crystal	symmetry	case	experiment	theory	remark	result
GdBaO2(11-20)	R-3m, no. 166	film thickness 3.5 Å	-	MS1	-	work function Φ 2.9 eV
Al4RhSrSi2	P4/mmm, no. 123	Ga_Al defect, 1 of 16 replaced	-	r2SCAN+SOC	-	electronic density of states near the Fermi level (within about 0.4 eV) 0.224 states/eV per atom
MgBa3Ge2	Ibam, no. 72	-	-	BEEF-vdW	doubtful: the gap is so narrow that the bands may be crossed or inverted	calculated band gap 0.1 eV
PtIrTiMg(100)	I-4m2, no. 119	film thickness 6.2 Å	-	GGA-PBEsol	-	work function Φ 4.5 eV
Al3RhMg2(10-10)	P6_3/mmc, no. 194	film thickness 13.6 Å	-	HSE	-	electronic density of states near the Fermi level (within about 0.2 eV) 0.318 states/eV per atom
Y3InO	P63/mmc	neutral In vacancy, 30-atom cell	-	GGA-PBEsol	-	electronic density of states near the Fermi level (within about 0.4 eV) 0.969 states/eV per atom
PdSrPO5	C2/c, no. 15	Li_i⁰ defect, 32-atom host supercell, chemical potentials taken from the elemental phases	-	SCAN	doubtful: it includes the strain energy of another functional's geometry	ΔEf -3.1 eV
MnCr2	-	(0001) slab, approx. thickness: 12 Å, orientation: {111} (parent cubic basis), substitution: V for outermost Cr	-	HSE	-	work function Φ 3.4 eV
AgHfSc(110)	Pnma, no. 62	film thickness 8.5 Å	-	HISS	doubtful: it includes the strain energy of another functional's geometry	surface energy 1.6 J m-2
Hf3La2O9	I23, no. 197	-	-	vdW-DF-cx	-	calculated maximum gap around the Fermi energy 2.855 eV; calculated electronic gap between occupied and empty levels 2.855 eV
PtIrTe6(10-10)	R-3, no. 148	film thickness 9.4 Å	-	HSE	-	calculated band gap 0.0 eV
Ti2NbIn	P4/mmm	neutral In-on-Nb antisite, 32-atom cell, from the pure elements	-	HSE	doubtful: it includes the strain energy of another functional's geometry	ΔEf -0.1 eV
ZnSnO2(001)	P-1, no. 2	film thickness 22.2 Å	-	PET-OMAD-S (machine-learned potential)	-	surface energy 0.3 J m-2
NbSe2ICl	P-1, no. 2	-	-	r2SCAN+D3(BJ)	-	cell parameter a 6.618 angstrom; b-axis lattice constant 6.779 angstrom; lattice constant c 7.322 angstrom
La4Sc	I4/mmm	(110) surface, 10.2 Å film	-	r2SCAN+SOC	-	work function Φ 2.8 eV
InSb3STe5	Cm, no. 8	-	-	rVV10	-	volume 32 A^3/atom
ZnPd2Ta(110)	P4/mmm, no. 123	film thickness 4.0 Å	-	GGA-PBEsol	-	calculated band gap 0.0 eV
ordered Ba2.5Sr2.5Mg	C2/m, no. 12	V_Sr⁰ defect (12-fold site), 36-atom host supercell, chemical potentials taken from the elemental phases	-	r²SCAN	-	ΔEf 1.0 eV
AgTbTe2(100)	P-42_1m, no. 113	film thickness 3.5 Å	-	HSE	not the ground state	calculated band gap 1.5 eV
Hg2SiTe4	I-4, no. 82	Al_Si defect, 1 of 5 replaced	-	r²SCAN	-	energy of substitution -0.5 eV
VTa2C2Si	I4mm, no. 107	-	-	r²SCAN	-	electronic density of states near the Fermi level (within about 0.4 eV) 0.382 states/eV per atom
Lu2Si2O7	C2/m	Sc substituting for Lu, 25% Sc	undoped Lu2Si2O7 (C2/m): optical gap 7.15 eV (10 K, exciton peak in synchrotron VUV luminescence excitation)	r2SCAN+SOC	-	calculated maximum gap around the Fermi energy 5.208 eV; calculated electronic gap between occupied and empty levels 5.208 eV
VNi3	Pmmn	(100) surface, 6.1 Å film	-	HSE12s	-	work function Φ 4.9 eV
NdIrInAlGa3	Fmmm	-	-	GGA-PBEsol	not the ground state	electronic density of states near the Fermi level (within about 0.4 eV) 0.995 states/eV per atom; electron spin polarization in an energy window around EF 68.63 %; maximum spin magnetic moment on a single atom 2.998 Bohr magnetons; formation energy referenced to the P4/mmm phases of NdIrInGa4 and NdIrInAl4 0.053 meV atom⁻¹